Calculated properties

formula; space group; system; experiment; method; remark; volume [Å³/atom]
PtSSe; P1, no. 1; -; -; PBE+D3(BJ); -; 19
NaAlSi; P4/nmm, no. 129; -; volume = 21.03 Å³/atom (diffraction); LDA; -; 20
BaCaHf2O6; P4/mmm; -; -; PBE; doubtful; 14
Ge2Si5; Cm, no. 8; under an applied pressure of 2 GPa; -; PBEsol; -; 20
Fe2PtPdNi4; Pmmm, no. 47; -; -; PBE; -; 12
Ta2TiVC4; C2/m, no. 12; ε_[010] = +2.4%, uniaxial; -; PBEsol; -; 10
Al5C3P; P63mc, no. 186; -; -; PET-MAD-S 1.6 (machine-learned potential); -; 13
Ga2Sb2S3Te3; Cm, no. 8; -; -; PBE+D3(BJ); -; 27
Co2InSb; C2/m, no. 12; (100) biaxial strain, ε = -3%; -; PET-OMAD-S (machine-learned potential); -; 15
AgCuS; Cmcm, no. 63; -; volume = 18.00 Å³/atom (diffraction); r2SCAN; -; 18
Sn2S3Se; Imm2, no. 44; ε_[100] = -2.4%, uniaxial; -; PBEsol; -; 24
Fe2RhPtB4; Pm; -; -; MACE-MPA-0 (machine-learned potential); -; 9
Al4AsSb3; R3m; +3% biaxial strain in the (0001) plane; -; PET-OMat-S+D3(BJ) (machine-learned potential); -; 29
BAlAs2; P-4m2; -; -; PET-MAD-S 1.6 (machine-learned potential); -; 18
W4S5Se3; P3m1, no. 156; (0001) biaxial strain, ε = -1%; -; GFN1-xTB (tight binding); -; 17
AlBN2; P3m1; +1.5% biaxial strain in the (0001) plane; -; PW91; -; 9
PtFeNiAl; F-43m, no. 216; -; -; PBE; -; 13
InGaPSb; Pmm2, no. 25; (001) biaxial strain, ε = -0.8%; -; PET-OMAD-S+D3(BJ) (machine-learned potential); -; 26
δ-Ga2O3; -; -; Ga2O3 (C2/m): volume = 10.44 Å³/atom (273 K, diffraction); PBE; -; 10
Zn4SSeTe2; P-42m, no. 111; -; -; r2SCAN; -; 24
Si8C5Ge3; Pm, no. 6; under an applied pressure of 20 GPa; -; GFN1-xTB (tight binding); -; 13
LiLu4AlSe8; F-43m, no. 216; (110) biaxial strain, ε = -2.4%; -; PET-MAD-S 1.6 (machine-learned potential); -; 25
Mn3Co3N8; R-3m; -; -; PBE; -; 9
α-CdSO4; -; (001) biaxial strain, ε = +3%; unstrained CdSO4 (Pmn21): volume = 12.12 Å³/atom (diffraction); PET-OMAD-S (machine-learned potential); -; 13
Cs2LiLuCl6; R-3m, no. 166; ε_[11-20] = +1.2%, uniaxial; -; LDA; -; 26
Hf4TiCN4; R3m, no. 160; -; -; SevenNet-0 (machine-learned potential); -; 11
rock salt AlN; -; -; AlN (P63mc): volume = 10.43 Å³/atom (diffraction); PBEsol; -; 8
WV3P4; P-3m1, no. 164; -; -; PET-MAD-S 1.6 (machine-learned potential); -; 14
Al5PAs4; I-4, no. 82; -; -; GFN1-xTB (tight binding); -; 22
Ge3Si5C4; Pm, no. 6; -; -; MACE-MPA-0 (machine-learned potential); doubtful: it relaxed to a cell whose proportions differ from the given one's by over 8%; 14
ZrTiH2; Pmmm; +2% biaxial strain in the (010) plane; -; PET-OMAD-S (machine-learned potential); -; 11
In2CO; P-6m2; -; -; LDA; -; 15